DFT results

We ran PBE0 on N6H24Sb4S3O12F12 (space group No. 143) (remark: it relaxed far from the starting structure; of the electrons alone, at long wavelengths) and found that its real part of the refractive index is 1.53 and its double refraction is 0.00850. We ran OFR2 on NiTiSb (space group No. 216) and found that its formation energy from the elements is -0.54 eV atom⁻¹. When kagome Bi5Ti3Cs is calculated with HSE06+D3, the cell parameter a is 5.668 angstrom and the c-axis lattice parameter is 8.954 angstrom. When T′-Nd2CuO4 (space group I4/mmm) is calculated with HSE, the highest vibrational frequency at Γ including longitudinal-transverse optical splitting is 614 1/cm. Experimentally, InSb2S4Cl (C2/m) has a = 19.877, b = 3.852, c = 11.484 Å (293 K, X-ray diffraction, on the paper's own axes). We ran r2SCAN+D4 on InSb2S4Cl (space group No. 12) and found that its cell parameter a is 19.985 angstrom, its b-axis lattice constant is 3.851 angstrom, its c-axis lattice parameter is 11.583 angstrom and its lattice parameter β is 118.40 degrees. In the lab, CuSbS2 (Pnma) shows a smallest direct gap of 1.41 eV (orthorhombic chalcostibite, powder, UV-VIS-NIR diffuse reflectance). When chalcostibite CuSbS2 (space group Pnma) (on the r2SCAN+rVV10 structure) is calculated with r2SCANh, the calculated E_g^dir is 1.62 eV. We ran LAK on YbCl2 (ytterbium dichloride) (space group No. 61) and found that its calculated energy gap is 1.18 eV. We ran r2SCAN0 on 2MC-Sb5O7I and found that its cell parameter a is 6.827 angstrom, its b-axis lattice constant is 12.979 angstrom, its c-axis lattice parameter is 13.616 angstrom and its lattice parameter β is 120.79 degrees. We ran HSE on K2SO4 (space group Pnma) (remark: the highest of several in any direction) and found that its LO(Γ) frequency is 1218 1/cm. In experiments on Fe4LaSb12 (Im-3), the Debye temperature is 331 K (filled skutterudite, 298 K, diffraction, framework atoms (Fe, Sb) only, Debye model applied to room-temperature Uiso, atomic displacement parameters). When filled skutterudite Fe4LaSb12 is calculated with r2SCANh (remark: perhaps far from converged in the k-mesh), the Debye temperature (Θ_D) is 306 K. We ran vdW-DF3-opt2 on chalcopyrite zinc tin diphosphide and found that its second-order elastic constant C33 is 104 GPa, its second-order elastic constant C44 is 51.5 GPa and its second-order elastic constant C66 is 51.4 GPa. We ran G0W0@r2SCAN on PdSe (palladium monoselenide) (space group No. 135) (r2SCAN-optimized structure) and found that its calculated E_g^dir is 0.80 eV.